Simulation summary

1. BaSr10Ca6 (P-31m, trigonal): DFT (r2SCAN) volume magnetization μ_0M 0.013 T, spin polarization at the Fermi level -2 %
2. K3CePu2O9 (Cm, monoclinic): DFT (r2SCAN) volume magnetization μ_0M 0.24 T
3. La5Ga2Bi (I4/mcm, tetragonal): DFT (r2SCAN) volume magnetization μ_0M 0.044 T, spin polarization at the Fermi level 22 %
4. MgMn5Br12 (C2/m, monoclinic): r2SCAN+U+rVV10 volume magnetization μ_0M 0.12 T
5. C17H15N2O2 (Cc): r2SCAN+rVV10 volume magnetization μ_0M 0.037 T
6. Na2RhO3 (C2/m, monoclinic): DFT (r2SCAN) volume magnetization μ_0M 0.18 T, spin polarization at the Fermi level -100 %
7. LuU4O4S5 (I4/mmm, tetragonal): DFT (r2SCAN) volume magnetization μ_0M 0.41 T, spin polarization at the Fermi level 92 %
8. LaY2MgCo (P4/mmm): DFT (r2SCAN) volume magnetization μ_0M 0.037 T, spin polarization at the Fermi level 26 %
9. ZnCoFe4O8 (R3m): r2SCAN+U volume magnetization μ_0M 0.54 T [expt.: Co0.5Zn0.5Fe2O4 (alloy, Fd-3m): saturation moment per atom = 0.8286 μB (nanostructure, 4 K, VSM to 10 T)]
10. Li4CuOsO6 (C2, monoclinic): DFT (r2SCAN) volume magnetization μ_0M 0.11 T
11. Na2(O2)Cl (C2/m, monoclinic): DFT (r2SCAN) volume magnetization μ_0M 0.14 T
12. VCoIrAl (F-43m, cubic): DFT (r2SCAN) volume magnetization μ_0M 0.45 T, spin polarization at the Fermi level 100 %
13. La5Si2P2 (Cmce, orthorhombic): r2SCAN+rVV10 volume magnetization μ_0M 0.032 T, spin polarization at the Fermi level -18 %
14. Sc5In6 (Immm, orthorhombic): DFT (r2SCAN) volume magnetization μ_0M 0.056 T, spin polarization at the Fermi level 17 %
15. CrNiRh4Ga2 (P4/mmm): DFT (r2SCAN) volume magnetization μ_0M 0.52 T, spin polarization at the Fermi level 52 %
16. La2ScAu2 (P4/mbm, tetragonal): DFT (r2SCAN) volume magnetization μ_0M 0.014 T, spin polarization at the Fermi level -3 %